1. monoclinic MoW2Si6 (space group C2/m), (100) slab, 17.8 Å film: SevenNet-0 (machine-learned potential) surface energy γ 1.73 J m⁻²
2. Ga2Te3 (space group Cc): PBE (remark: doubtful) Poisson's ratio (Hill) 0.212
3. tetragonal ordered Mg0.25Cd0.5Zn0.25S (space group I-4): GLLB-SC theoretical band gap Eg 3.48 eV
4. tetragonal BVS4 (space group I-4), (100) slab, 5.1 Å film: PBE EA 5.40 eV
5. WMoSi4 (space group Cmme), (110) surface, 7.8 Å film: PBEsol work function Φ 4.88 eV
6. NaCl-type LiBr, (001) slab, 16.5 Å film: HSE06@PBE theoretical direct gap Eg,dir 6.008 eV [experiment: bulk LiBr (NaCl structure, Fm-3m): band gap 7.6 eV]
7. rhombohedral ordered Ga0.6Al0.4P0.8As0.2 (space group R3m): BLYP CBM effective mass 0.13 m0
8. orthorhombic AlMo3 (space group Immm), (010) slab, 6.6 Å film: PBE average distance from each atom to its closest neighbor 2.647 Å, slab thickness between the outermost nuclei 4.447 Å, minimum nearest-neighbour distance 2.598 Å
9. GaSe, neutral Ga on the Se site (Ga(Se)) in a sheet, 32-atom cell: HSE06 (remark: doubtful) theoretical widest band gap in the vicinity of the Fermi level 0.968 eV
10. CaF2-type CoSi2, (111) slab, 18.4 Å film: r2SCAN average distance from each atom to its closest neighbor 2.291 Å, slab thickness between the outermost nuclei 16.65 Å, minimum nearest-neighbour distance 2.266 Å
11. orthorhombic ordered Hf0.5Zr0.5SiS (space group Imma): PBE formation energy from the elements -1.18 eV atom⁻¹
12. NbPt2 (space group Immm), (001) surface, 8.5 Å film: PBEsol theoretical band gap Eg 0.00 eV
13. tetragonal AlLaO3 (space group I4/mcm), (100) slab, 8.1 Å film: PBE+D3(BJ) (remark: doubtful: it includes the strain energy of another functional's geometry) surface energy γ 1.62 J m⁻²
14. tetragonal CuHfGe (space group I4/mmm), (001) slab, 20.0 Å film: revPBE work function Φ 2.98 eV
15. tetragonal VTiO4 (space group P-42_1m), (100) slab, 9.1 Å film: PBEsol (remark: doubtful) work function Φ 5.63 eV
16. zircon-type BTaO4: PBE average volume per atom 9.1 Å^3/atom [experiment: volume 8.82 Å³/atom (diffraction)]